[r²SCAN] SnY3C in Pm-3m: room-temperature resistivity = 33.1 μΩ·cm
[r²SCAN] TaAl in P4/nmm: room-temperature resistivity = 21.0 μΩ·cm [measured: TaAl (phase not stated): resistivity = 27 μΩ cm]
[r²SCAN] B19 VPt: room-temperature resistivity = 27.4 μΩ·cm
[GGA-PBEsol] HfNi₂Si₂ in I4/mmm, [001] axis strained uniaxially by +1%: room-temperature resistivity = 12.0 μΩ·cm
[GGA-PBEsol] BaRhIrAl₂ in I-4m2, same cell size and shape as BaRhIrSn₂: room-temperature resistivity = 48.0 μΩ·cm
[GGA-PBEsol] ordered Ta₀.₅Nb₀.₅N in Pmc2₁ (remark: doubtful): room-temperature resistivity = 130.5 μΩ·cm
[GGA-PBEsol] HfWC in P31m: room-temperature resistivity = 68.2 μΩ·cm
[GGA-PBEsol] YCuGa2Al4 in P4/mmm: room-temperature resistivity = 30.2 μΩ·cm
[r²SCAN] WTaRh₆ in P-6m2: room-temperature resistivity = 15.1 μΩ·cm
[GGA-PBEsol] RhNiSb in P4/nmm: room-temperature resistivity = 13.6 μΩ·cm
[GGA-PBEsol] NiSbTe in Pmn2₁: room-temperature resistivity = 17.8 μΩ·cm
[GGA-PBEsol] LaNiSi₂ in R3m: room-temperature resistivity = 39.8 μΩ·cm
[r²SCAN] MgRuGa in Cmcm: room-temperature resistivity = 27.8 μΩ·cm
[GGA-PBEsol] AuAgZn₂ in Fm-3m, same cell size and shape as ScAgZn₂: room-temperature resistivity = 9.8 μΩ·cm
[GGA-PBEsol] V5RhGa2 in P-4m2 (remark: doubtful): room-temperature resistivity = 100.9 μΩ·cm
[GGA-PBEsol] HfTaAl₄ in F-43m, same cell size and shape as HfZrAl₄: room-temperature resistivity = 28.0 μΩ·cm
[r²SCAN] Hf4N2AsSb in P-6m2: room-temperature resistivity = 43.5 μΩ·cm
[GGA-PBEsol] Pt2Si in I4/mmm: room-temperature resistivity = 4.2 μΩ·cm [measured: Pt2Si (I4/mmm): resistivity = 35.2 μΩ cm (film, 295 K, four-point probe)]
[GGA-PBEsol] TiPt3 in I4/mmm: room-temperature resistivity = 19.6 μΩ·cm
[r²SCAN] ZrIn₆ in Fm-3m (remark: doubtful: two programs disagree under PBEsol): room-temperature resistivity = 38.1 μΩ·cm
[r²SCAN] Y3AlN in Pm-3m, -1.6% biaxial strain in the (111) plane: room-temperature resistivity = 24.2 μΩ·cm
[r²SCAN] BaPdSi₃ in I4mm: room-temperature resistivity = 26.1 μΩ·cm
[r²SCAN] WTiRh₆ in P-6m2: room-temperature resistivity = 13.8 μΩ·cm
[GGA-PBEsol] Ag₂ZnIn in I-4m2: room-temperature resistivity = 10.0 μΩ·cm
[GGA-PBEsol] Ba₃Mg₂ in P-3m1: room-temperature resistivity = 107.1 μΩ·cm
[r²SCAN] Co₂Zn₂Si in P-3m1, same cell size and shape as Co₂Al₂Si: room-temperature resistivity = 15.3 μΩ·cm
[GGA-PBEsol] Sc₂Ni₂Zn in Immm: room-temperature resistivity = 20.0 μΩ·cm
[GGA-PBEsol] MgLa₃Y₂ in P4/mmm: room-temperature resistivity = 79.8 μΩ·cm
[GGA-PBEsol] alpha-VIr in Cmmm: room-temperature resistivity = 20.8 μΩ·cm
[GGA-PBEsol] LaPtZn₂ in R3m: room-temperature resistivity = 39.0 μΩ·cm
[r²SCAN] BaCuGa₃ in I4mm: room-temperature resistivity = 23.7 μΩ·cm
[GGA-PBEsol] Lu3NbN4 in Cmmm, on the lattice of Sc3NbN4: room-temperature resistivity = 15.2 μΩ·cm